Computed values

crystal; space group; case; functional; remark; result; experiment
LaRh3B; Pm-3m, no. 221; +1.5% uniaxial strain parallel to [001]; MACE-MPA-0 (machine-learned potential); without LO-TO splitting; ω_max(Γ) 424 cm⁻¹; -
Co4TiAl3; Im-3m, no. 229; -; GGA-PBE; -; formation enthalpy -0.6 eV atom⁻¹; -
Al2AsSb; R3m, no. 160; under biaxial strain of +1.6% in the (10-10) plane; GGA-PBE; -; "cell length c 21.10 angstrom; calculated density 3.794 g/cm³; mean nearest-neighbour distance 2.558 angstrom; smallest first-neighbour distance of antimony 2.646 angstrom; maximum distance from Sb to its first-shell neighbors 2.723 angstrom; lattice strain perpendicular to the (10-10) planes -0.981 %"; -
Co2Si; Fm-3m, no. 225; FM ordering; GGA-PBE; -; net magnetic moment μ 0.2 Bohr magnetons per atom; -
2H-WTe2; -; under biaxial strain of -4.5% in the (0001) plane, other dimensions fixed; LDA; -; calculated E_gap 0.5 eV; WTe2 (1T' monolayer, Pmn21): band gap 0.06 eV (monolayer, film, doped, ARPES)
Cs2TlFeF6; Fm-3m; -; GGA-PBE; -; largest single-site spin moment (m_max) 4.139 Bohr magnetons; -
LuTaO4; P-4m2, no. 115; -; GGA-PBEsol; without LO-TO splitting; ω_max(Γ) 660 cm⁻¹; -
Mg4As2O9; P-3, no. 147; P-3 ordering, 25% unlike pairs; GGA-PBE; -; calculated E_gap 0.0 eV; -